At the DFT (PBEsol) level, Ge1 N1 V2 (space group P6₃/mmc, no. 194) (remark: without LO-TO splitting) shows a highest zone-center phonon of 620 cm⁻¹.
According to DFT (PBEsol), C1 Li1 Ni1 Rh2 (space group P4/mmm, no. 123) has an elastic constant C33 of 353.6 GPa, an elastic constant C44 of 57.47 GPa, a Poisson's ratio (Hill average) of 0.300, a longitudinal speed of sound in a polycrystal of 6.369 km/s, a transverse speed of sound in a polycrystal of 3.407 km/s and an elastic Debye temperature of 499.0 K.
According to r²SCAN+D3(BJ), Mo1 Nb1 S2 Se2 (space group Amm2, no. 38) has a lattice constant a of 12.54 Å, a lattice constant b of 3.319 Å, a lattice constant c of 5.746 Å, a density of 5.707 g/cm³, a mean distance to the nearest neighbour of 2.497 Å and a mean distance from Mo to its 6 nearest neighbours of 2.527 Å.
According to hybrid DFT (HSE06), Al1 Pt3 (space group Fm3̄m, no. 225) (at the lattice parameters of Cu₃Al) has a lowest optical phonon at the zone centre (negative if imaginary) of 146.7 cm⁻¹.
As measured, Li2 Si1 Zn1 (P-3m1) has a volume of 16.06 Å³/atom (diffraction). According to DFT (PBEsol), Li2 Si1 Zn1 (space group F4̄3m, no. 216) has a volume of 13.3 Å³ per atom.
At the PET-MAD-S 1.6 (machine-learned potential) level, cadmium selenide (space group R3m, no. 160) (uniaxial [11̄00] strain of -3%, laterally clamped) shows an energy relative to the unstrained cell of 5.802 meV/atom and a uniaxial stress, positive in tension of -2.153 GPa.
According to HSEsol, Ba1 Ca4 Cd1 (space group P4/mmm, no. 123) (-3% isotropic strain within the (001) plane) has a volume of 40.2 Å³ per atom.
According to DFT (r2SCAN), ZrSb2 (space group P4/nmm) has a resistivity from phonons at 300 K (in the basal plane) of 26.59 μΩ cm, a resistivity from phonons at 300 K (along c) of 168.6 μΩ cm, an electron-phonon coupling constant λ of 0.601 and an electrons' mean free path at 300 K of 6.061 nm.